Q: What does DFT (r2SCAN) give for intermetallic Ru₄Cu (space group P3̄m1)?
A: The mass per unit volume is 11.73 g cm⁻³, the decomposition energy (negative if stable) is 63 meV atom⁻¹, the E_coh is 5.75 eV atom⁻¹ and the DOS at EF is 0.67 per eV per atom.

Q: What does DFT (r2SCAN) give for MgBeF4 (space group I41/amd)?
A: The mass per unit volume is 3.15 g cm⁻³, the decomposition energy (negative if stable) is 38 meV atom⁻¹ and the E_coh is 5.14 eV atom⁻¹.

Task: estimate the DFT (r2SCAN) result for Rb2NaNbF6 (space group P21/c).
Answer: mass per unit volume 4.11 g cm⁻³, decomposition energy (negative if stable) 20 meV atom⁻¹ and E_coh 4.48 eV atom⁻¹

Task: estimate the DFT (r2SCAN) result for AsHfRbS (space group P2₁/c).
Answer: mass per unit volume 5.99 g cm⁻³, decomposition energy (negative if stable) 28 meV atom⁻¹ and E_coh 4.56 eV atom⁻¹

Experiment gives La2O3 (P-3m1) a density of 6.51 g/cm³ (hexagonal, X-ray) and a cohesive energy of 7.03 eV per atom (with the zero-point motion left in, extrapolated to 0 K, from enthalpies of formation and atomisation).
Task: estimate the DFT (r2SCAN) result for hexagonal La2O3 (space group P-3m1).
Answer: mass per unit volume 6.58 g cm⁻³ and E_coh 6.96 eV atom⁻¹

Task: estimate the DFT (r2SCAN) result for intermetallic La₃ScNi₃Pt (space group Pmm2).
Answer: mass per unit volume 7.93 g cm⁻³, decomposition energy (negative if stable) 86 meV atom⁻¹, E_coh 4.94 eV atom⁻¹ and DOS at EF 0.78 per eV per atom

Q: What does r2SCAN+rVV10 give for the cobalt aluminum telluride CoAlTe₃ (space group R3m)?
A: The mass per unit volume is 5.91 g cm⁻³, the decomposition energy (negative if stable) is 103 meV atom⁻¹ and the E_coh is 3.50 eV atom⁻¹.

Q: What does r2SCANh give for the nickel gallium tin oxide NiGa₁₆Sn₇O₄₀ (space group P1)?
A: The mass per unit volume is 5.87 g cm⁻³.

Q: What does rev-vdW-DF2 give for Sb₂SiTe₄ (space group R3̄m)?
A: The mass per unit volume is 6.10 g cm⁻³ and the decomposition energy (negative if stable) is 72 meV atom⁻¹.

Task: estimate the DFT (r2SCAN) result for GdZr6MoO16 (space group C2).
Answer: mass per unit volume 6.35 g cm⁻³, decomposition energy (negative if stable) 47 meV atom⁻¹ and E_coh 7.18 eV atom⁻¹

Q: What does DFT (r2SCAN) give for the aluminum molybdenum nitride Al₂Mo₃N₆ (space group P6₃22)?
A: The mass per unit volume is 6.67 g cm⁻³, the decomposition energy (negative if stable) is -13 meV atom⁻¹ and the E_coh is 5.76 eV atom⁻¹.

Q: What does DFT (r2SCAN) give for C₂LaN₂Zr₃ (space group R3̄m)?
A: The mass per unit volume is 6.96 g cm⁻³, the decomposition energy (negative if stable) is 34 meV atom⁻¹, the E_coh is 7.10 eV atom⁻¹ and the DOS at EF is 0.19 per eV per atom.